compound & symmetry & case & functional & remark & result & experiment \\
\hline
MnRh$_{2}$Ga & Fm$\bar{3}$m, cubic & -0.75% uniaxial deformation along [001] & DFT-PBEsol & without LO-TO splitting & highest zone-center phonon 243 cm-1 & - \\
MnSbO$_{2}$I & P2$_{1}$/m, monoclinic & - & mTASK & not the ground state & magnetic moment 1.0 μB/atom & - \\
SrNbO$_{3}$ & Imma, orthorhombic & - & DFT-r2SCAN & - & volume 13 Å³/atom & SrNbO3 (Pnma): volume = 13.07 Å³/atom (diffraction) \\
SrAgPO$_{4}$ & I$\bar{4}$, tetragonal & - & r2SCAN+D3(BJ) & - & electron effective mass 0.56 m_e & - \\
double perovskite Sr2AlTaO6 & Fm-3m & - & DFT (LDA) & - & volume 11 Å³/atom & - \\
Nb$_{2}$Pd & P4/nmm, tetragonal & - & vdW-DF-cx & - & volume 17 Å³/atom & - \\
ZnAlBO4 & I-4 & +1.6% biaxial strain in the (001) plane & DFT-r2SCAN & - & theoretical band gap 4.6 eV & - \\
Mg2Sc2N2SO & I4/mmm & - & PBEsol+D3(BJ)-ATM & - & bulk modulus 160 GPa & - \\
Ag$_{5}$Sn & P$\bar{6}$2m, hexagonal & - & DFT-r2SCAN & - & density 9.983 g/cm³; mean distance to the nearest neighbour 2.942 Å; lattice constant a 5.108 Å; lattice constant c 4.845 Å; mean distance from the Sn site to its 12 nearest neighbours 2.959 Å & - \\
Sn$_{3}$PO$_{4}$F$_{3}$ & R3, rhombohedral & - & DFT-HSE06 & - & theoretical band gap 4.9 eV & band gap = 4.31 eV (powder, 295 K, diffuse reflectance) \\
In$_{3}$NbS$_{4}$ & I$\bar{4}$3m, cubic & - & r2SCAN+rVV10 & - & hole mass (harmonic mean over directions) 1.462 m_e & - \\
SrBiBO$_{4}$ & C2/m, monoclinic & - & DFT-PBEsol & - & formation energy -2.3 eV/atom & - \\
BeCd5Se2Te4 & P3m1 & - & PET-OMat-S (machine-learned potential) & - & formation energy -0.5 eV/atom & - \\
L12 TiPd3 & Pm-3m & -1.5% biaxial strain in the (111) plane & HISS & - & mean Fermi velocity 3.422 10⁵ m/s; energy relative to the unstrained cell 8.700 meV/atom; mean in-plane stress, positive in tension -6.543 GPa & - \\
ordered In$_{0.5}$Ga$_{0.5}$As$_{0.75}$Sb$_{0.25}$ & P3m1, trigonal & - & PET-OMat-S (machine-learned potential) & - & bulk modulus 47 GPa & - \\
ordered Na$_{0.5}$Li$_{0.5}$O & P$\bar{6}$m2, hexagonal & - & SevenNet-l3i5 (machine-learned potential) & - & lowest optical phonon at the zone centre (negative if imaginary) 96.10 cm⁻¹ & - \\
Mn$_{3}$Pb & P6$_{3}$/mmc, hexagonal & - & DFT-r2SCAN & without LO-TO splitting & highest zone-center phonon 209 cm-1 & - \\
ordered Mg$_{0.5}$Cd$_{0.5}$S$_{0.5}$Se$_{0.5}$ & P3m1, trigonal & at 4 gigapascals & DFT-PBEsol & - & lowest optical phonon at the zone centre (negative if imaginary) 42.13 cm⁻¹; mean lattice thermal conductivity at 300 K 4.258 W/(m K); lattice thermal conductivity across the c axis at 300 K 4.842 W/(m K); lattice thermal conductivity along the c axis at 300 K 3.091 W/(m K); mean lattice thermal conductivity at 300 K with a single isotope of each element 4.322 W/(m K) & - \\
K$_{3}$Ag$_{2}$AuCl$_{6}$ & C2/m, monoclinic & - & DFT-PBEsol & - & transverse speed of sound in a polycrystal 0.690 km/s; elastic Debye temperature 70.15 K & - \\
CaAg$_{4}$P$_{2}$ & Cmmm, orthorhombic & at 2.5 gigapascals & rev-vdW-DF2 & - & theoretical band gap 0.0 eV & - \\
scheelite LuNbO$_{4}$ & - & +1% biaxial strain parallel to (001) & HSE12s & - & theoretical smallest direct gap 5.699 eV & - \\
NbWMo2 & Imm2 & - & r2SCAN+SOC & - & volume 16 Å³/atom & - \\
BaCd2O3 & Immm & - & DFT-PBEsol & - & elastic Debye temperature 300.2 K & - \\
Rb$_{2}$NaInI$_{2}$Cl$_{2}$ & P2/m, monoclinic & - & DFT-r2SCAN & - & volume 39 Å³/atom & - \\